Calculations on a neutral Sb vacancy in Na3SbO3 [I-43m, #217] (28 atoms/cell) with PBE yield a calculated width of the largest electronic gap close to E_F of 2.302 eV and a calculated HOMO-LUMO energy gap ΔE_HL of 0.000 eV.
With HSE06, we obtain for GaBNP [Pmn21, #31] a calculated width of the largest electronic gap close to E_F of 1.822 eV and a calculated HOMO-LUMO energy gap ΔE_HL of 1.822 eV.
With RPBE, we obtain for B at the Ge position in ordered Ge0.5Si0.5S2 [I-4, #82] (1 out of 5) a calculated width of the largest electronic gap close to E_F of 2.241 eV and a calculated HOMO-LUMO energy gap ΔE_HL of 0.000 eV.
Calculations on Al substituting for Zn (site 2 of 2) in 4H-ZnS [P63mc] (under +1.6% of biaxial strain in the (0001) plane, 1 in 16) with PBEsol yield a calculated width of the largest electronic gap close to E_F of 2.000 eV and a calculated HOMO-LUMO energy gap ΔE_HL of 0.000 eV. Experimentally, undoped ZnS (4H, P63mc) has a band gap of 3.85 eV.
Calculations on Se at the As position (site 2 of 2) in Ga3P2As [Cm, #8] (1 out of 6) with PBE yield a calculated width of the largest electronic gap close to E_F of 0.942 eV and a calculated HOMO-LUMO energy gap ΔE_HL of 0.000 eV.
With LDA, we obtain for 2H-CuGaO2 [P63/mmc] a calculated width of the largest electronic gap close to E_F of 0.860 eV and a calculated HOMO-LUMO energy gap ΔE_HL of 0.860 eV. Measurements on CuGaO2 (phase not stated) find an optical gap of 3.6 eV (direct absorption edge, at F and L points).
Calculations on O substituting for N (site 3 of 4) in α-Si3N4 [P31c] (1 in 16) with WC yield a calculated width of the largest electronic gap close to E_F of 2.503 eV and a calculated HOMO-LUMO energy gap ΔE_HL of 0.000 eV. In the lab, undoped Si3N4 (P31c) shows an optical gap of 5.6 eV (powder, diffuse reflectance edge).
Calculations on CdZn5S3Se3 [P3m1, #156] with HSE06 yield a calculated width of the largest electronic gap close to E_F of 1.894 eV and a calculated HOMO-LUMO energy gap ΔE_HL of 1.894 eV.